First-principles data

[PBE+D3(BJ)] InGa3Te2Se2 (#156), -2.4% (0001) biaxial strain: mean atomic volume = 27.5 A^3/atom
[DFT-PBE] GeSiO4 (P3), P3 order with 50% unlike pairs: mean atomic volume = 17.1 A^3/atom
[PET-OMAD-S (machine-learned potential)] TlBiSe2 (#166): mean atomic volume = 28.6 A^3/atom
[CHGNet 0.3.0 (machine-learned potential)] 4H-SiC, -1.5% (0001) biaxial strain: mean atomic volume = 10.3 A^3/atom [lab value: unstrained SiC (R3m): volume 10.36 Å³/atom (diffraction)]
[CHGNet 0.3.0 (machine-learned potential)] LiAsF6 (#148): mean atomic volume = 12.7 A^3/atom
[PET-OMat-S (machine-learned potential)] Pb4SnS3Se2 (#107): mean atomic volume = 27.9 A^3/atom
[MACE-MPA-0 (machine-learned potential)] Ni3Cu4 (#139): mean atomic volume = 11.5 A^3/atom
[DFT (LDA)] Cu (Fm-3m), at 5 GPa: mean atomic volume = 10.8 A^3/atom [lab value: Cu (Fm-3m) at ambient pressure: volume 11.81 Å³/atom (diffraction)]
[PBE+SOC] TiSi (#216), external pressure of 12 GPa: mean atomic volume = 20.9 A^3/atom
[DFT-PBEsol] TiSnS4 (#7), -1.2% (001) biaxial strain: mean atomic volume = 18.7 A^3/atom
[DFT-r2SCAN] MgZn3O4 (#8), +1.2% (100) biaxial strain: mean atomic volume = 11.9 A^3/atom
[DFT-PBEsol] SnAl2HfO6 (#146): mean atomic volume = 10.6 A^3/atom